{"compound": "Sr(SH)I", "space_group": "P6_3mc", "method": "r2SCAN+rVV10", "heat of formation [eV per atom]": -1.42}
{"compound": "Dy3Ni2Ge3", "space_group": "Cmcm", "method": "r²SCAN", "calculated density [g/cm3]": 9.09, "E_hull (compound itself excluded from the hull) [meV atom⁻¹]": -6, "density of states at the Fermi level [per eV per atom]": 0.30}
{"compound": "Ga2Te3", "space_group": "Cc", "measured": "Ga2Te3 (F-43m): band gap = 1.1 eV (298 K)", "method": "HSE06", "theoretical electronic band gap [eV]": 1.35}
{"compound": "Laves phase Ti2Ni3Si", "method": "r²SCAN", "calculated density [g/cm3]": 6.71, "E_hull (compound itself excluded from the hull) [meV atom⁻¹]": 19, "E_coh per atom [eV per atom]": 5.30, "density of states at the Fermi level [per eV per atom]": 0.86}
{"compound": "arupite (Ni3(PO4)2·8H2O)", "measured": "density = 2.85 g/cm³", "method": "r2SCAN+U+rVV10", "calculated density [g/cm3]": 2.99, "E_hull (compound itself excluded from the hull) [meV atom⁻¹]": -11}
{"compound": "anti-K2NiF4-type Ca4Sb2O", "system": "(001) face", "method": "r2SCAN+rVV10", "surface energy per unit area [J/m²]": 0.57}
{"compound": "KOH", "space_group": "Cmc21", "measured": "KOH (P21/m): density = 2.06 g/cm³ (298 K), cohesive energy = 980.82 kJ/mol, or 3.3885 eV per atom (298 K)", "method": "r2SCAN+rVV10", "calculated density [g/cm3]": 2.35, "E_coh per atom [eV per atom]": 3.52}
{"compound": "hexagonal gadolinium indate", "method": "HSE06", "remark": "the magnetic order is undecided", "magnetic moment [Bohr magnetons per atom]": 0.47}
{"compound": "Fe2CoAl2B2", "space_group": "Cmmm", "system": "(111) face", "method": "r²SCAN", "work function Φ [eV]": 4.93}
{"compound": "cubic Laves phase HfMo2", "measured": "HfMo2 (phase not stated): density = 11.5 g/cm³ (approximate)", "method": "r²SCAN", "calculated density [g/cm3]": 11.43, "E_hull (compound itself excluded from the hull) [meV atom⁻¹]": -117, "E_coh per atom [eV per atom]": 6.04, "density of states at the Fermi level [per eV per atom]": 0.47}
{"compound": "C12N2Br2F8", "space_group": "P21/c", "system": "(010) surface", "method": "r2SCAN+D4", "surface energy per unit area [J/m²]": 0.12}
{"compound": "Ti4ZnSi7", "space_group": "I-4m2", "method": "r²SCAN", "magnetic moment [Bohr magnetons per atom]": 0.00}
{"compound": "Mg2BN2Br", "space_group": "C2/c", "system": "(001) face", "method": "r²SCAN", "surface energy per unit area [J/m²]": 0.58}
{"compound": "Cr6Ni16Si7", "space_group": "Fm-3m", "method": "PBEsol+DMFT at 600 K with a fixed double counting", "relative DMFT spectral weight of the magnetic ions at the poorer gap edge (taken as 0 for no gap or a gap set by a wide band) [%]": 0.00}
{"compound": "Mg2SnN", "space_group": "P6_3/mmc", "method": "r²SCAN", "volume per atom [Å³ per atom]": 16.9}
{"compound": "Th3TlC2", "space_group": "P6_3/mmc", "method": "PBEsol", "shear modulus G [GPa]": 32, "E-modulus [GPa]": 86}
{"compound": "Li4Ca3Si2N6", "space_group": "C2/m", "system": "(001) surface", "method": "r²SCAN", "remark": "may be polar", "surface energy per unit area [J/m²]": 1.43}
{"compound": "TiV2O7", "space_group": "Pa-3", "method": "r2SCAN+U", "shear modulus G [GPa]": 38, "E-modulus [GPa]": 96}
{"compound": "YTi4N6", "space_group": "Cmcm", "method": "r²SCAN", "volume per atom [Å³ per atom]": 10.5}
{"compound": "ordered Hg0.25Zn0.75Te", "space_group": "Pmn2_1", "method": "HSE06, with r2SCAN's spin-orbit correction", "theoretical band-gap energy (Eg) in the PV cell [eV]": 1.32}
{"compound": "antiperovskite Ce3AlN", "space_group": "Pm-3m", "method": "r²SCAN", "volume per atom [Å³ per atom]": 24.0}
{"compound": "Zr3Si2", "space_group": "P4/mbm", "method": "revTPSS", "magnetic moment [Bohr magnetons per atom]": 0.00}
{"compound": "Hf2MoO6", "space_group": "P-1", "method": "HSE06", "volume per atom [Å³ per atom]": 11.1}
{"compound": "FeNiSb4", "space_group": "P2_1", "system": "spin-restricted", "measured": "Fe0.5Ni0.5Sb2 (alloy, loellingite, Pnnm): density = 8.12 g/cm³", "method": "r²SCAN", "calculated density [g/cm3]": 8.15, "E_coh per atom [eV per atom]": 3.27, "density of states at the Fermi level [per eV per atom]": 0.076}
{"compound": "BaPtI6", "space_group": "R-3", "method": "GW (G0W0@HSE06)", "theoretical electronic band gap [eV]": 2.53}
{"compound": "LiFeO2", "space_group": "Pna21", "measured": "LiFeO2 (alloy, Fm-3m): formation enthalpy = -750.7 kJ/mol (solution calorimetry)", "method": "r2SCAN+U", "heat of formation [eV per atom]": -1.94}
{"compound": "Pd7Zn", "space_group": "Fm-3m", "method": "r²SCAN", "calculated density [g/cm3]": 11.43, "E_hull (compound itself excluded from the hull) [meV atom⁻¹]": 9, "E_coh per atom [eV per atom]": 3.94, "density of states at the Fermi level [per eV per atom]": 1.61}
{"compound": "Eu2AgGa7", "space_group": "P-4m2", "method": "r²SCAN", "remark": "the magnetic order is undecided", "largest site-resolved magnetic moment [μB]": 6.83, "magnetisation μ0M [T]": 0.00, "abs(P(EF)) [%]": 0.00, "lowest energy among non-FM spin configurations, referenced to FM [meV per magnetic atom]": -2}
{"compound": "orthorhombic perovskite lanthanum scandium oxide", "measured": "volume = 13.31 Å³/atom (diffraction)", "method": "the RPA on the volume (on r2SCAN's orbitals)", "RPA equilibrium volume [Å³ per atom]": 13.29}
{"compound": "Ba2Mg3H10", "space_group": "C2/m", "method": "r2SCAN+rVV10", "magnetic moment [Bohr magnetons per atom]": 0.00}
{"compound": "Sc6Ga2O", "space_group": "Fm-3m", "method": "r²SCAN", "bulk modulus [GPa]": 86}
{"compound": "Sr2CaMoO6", "space_group": "P2_1/c", "method": "the RPA on formation and cohesion (on r2SCAN's orbitals)", "E_coh (RPA) [eV per atom]": 5.44, "RPA-calculated E_form [eV per atom]": -2.87}